Simulation summary

trigonal SrH$_2$S$_2$ (space group P$\bar{3}$m1, no. 164), sheet, 2-layer stack by HSEsol => electron effective mass 0.42 m_e
monoclinic HgSb$_2$SeSCl$_2$ (space group Cm, no. 8) by PET-OMat-S (machine-learned potential) (remark: doubtful: it relaxed to a cell whose proportions differ from the given one's by over 8%) => volume 31.6 Å^3/atom
Mg3Au2Zn2 (space group Cmmm), neutral Au vacancy, 28-atom cell, from the pure elements by HSE06 (remark: doubtful: it includes the strain energy of another functional's geometry) => formation energy E$_f$ 1.51 eV
monoclinic W$_3$P (space group C2, no. 5), tellurium-for-phosphorus substitution, 1 of 8 replaced by LDA => electronic density of states near the Fermi level (within about 0.4 eV) 0.630 states/eV per atom
monoclinic LaTaO$_4$, barium-for-lanthanum substitution, 1 of 4 replaced by SevenNet-l3i5 (machine-learned potential) => substitution energy 3.89 eV
tetragonal LaTaGe(1 0 0) slab (space group P4/nmm, no. 129), 4.0 Å thick film by HSE06 (remark: doubtful: it includes the strain energy of another functional's geometry) => E$_{surf}$ 1.57 J/m2
cubic Mg$_3$Gd(1 1 0) slab (space group Fm$\bar{3}$m, no. 225), 7.7 Å thick film by TASK (remark: not the ground state) => net magnetization 2.12 μB/atom
MgPt7 (space group Fm-3m), Fe substituting for Pt (next to 12 Pt), 14.3% Fe by PBEsol => electronic density of states near the Fermi level (within about 0.4 eV) 0.850 states/eV per atom, near-E$_F$ spin polarization -11.98 %, total magnetization of the cell 4.104 μ_B, maximum atom-resolved spin moment 3.193 μ_B
cubic Cu$_3$Ge (space group Pm$\bar{3}$m, no. 221) by PET-OMat-S (machine-learned potential) => volume 12.8 Å^3/atom
trigonal Ti$_2$Mo$_5$CrN$_8$ (space group P3m1, no. 156) by LDA (remark: doubtful: it includes the strain energy of another functional's geometry) => E$_{form}$ -1.09 eV per atom
PdNiCu2 (space group R-3m), (11-20) surface, 6.5 Å film by HSEsol (remark: doubtful) => workfunction 4.39 eV
tetragonal Pt$_3$AuZn$_4$(1 1 0) slab (space group P4/mmm, no. 123), 4.0 Å thick film by HISS => workfunction 4.75 eV
WMo (space group Fd-3m) by PBEsol+DMFT => computed E$_g$ 0.00 eV
hexagonal VSi$_2$ by r2SCAN => volume 12.5 Å^3/atom [measured: volume 12.82 Å³/atom (diffraction)]
monoclinic Y$_2$Al$_3$Si$_2$(0 0 1) slab (space group C2/m, no. 12), 19.3 Å thick film by r2SCAN => E$_{surf}$ 1.25 J/m2
triclinic Au$_3$GeSb(0 1 0) slab (space group P$\bar{1}$, no. 2), 18.7 Å thick film by PBEsol (remark: doubtful) => electronic density of states near the Fermi level (within about 0.2 eV) 0.376 states/eV per atom
monoclinic Hf$_3$PtS$_4$Te$_4$ (space group P2/m, no. 10), sheet, 2-layer stack by r2SCAN+D3(BJ) => cleavage energy 0.31 J/m2
tetragonal TaCoNi$_2$(1 0 0) slab (space group I$\bar{4}$m2, no. 119), 9.1 Å thick film by PBEsol => E$_{surf}$ 3.10 J/m2
triclinic Rh$_2$Ga$_5$ (space group P$\bar{1}$, no. 2), neutral gallium vacancy defect (12-fold site), 28-site supercell by r2SCAN => average nearest-neighbor outward relaxation at the defect site -0.113 Å, largest displacement of a host atom 0.726 Å
monoclinic Sr$_2$ZnNAs (space group P2$_1$/m, no. 11) by HSE12s => computed E$_g$ 1.55 eV
trigonal Ga$_4$Al$_2$NP$_5$ (space group P3m1, no. 156), neutral gallium vacancy defect (site 1 of 4), 36-site supercell by PBEsol (remark: doubtful) => total magnetization of the cell 0.376 μ_B, maximum atom-resolved spin moment 0.057 μ_B
trigonal RbLiTeCl$_6$ (space group P312, no. 149) by optB88-vdW => computed E$_g$ 3.13 eV
tetragonal Ba$_2$Nb$_5$O$_9$ (space group P4/mmm, no. 123), calcium-for-barium substitution, 1 of 4 replaced by r2SCAN => electronic density of states near the Fermi level (within about 0.4 eV) 0.167 states/eV per atom
VPtSe4, sheet by MS2 (remark: doubtful) => E$_{vac}$ − E$_{VBM}$ 5.42 eV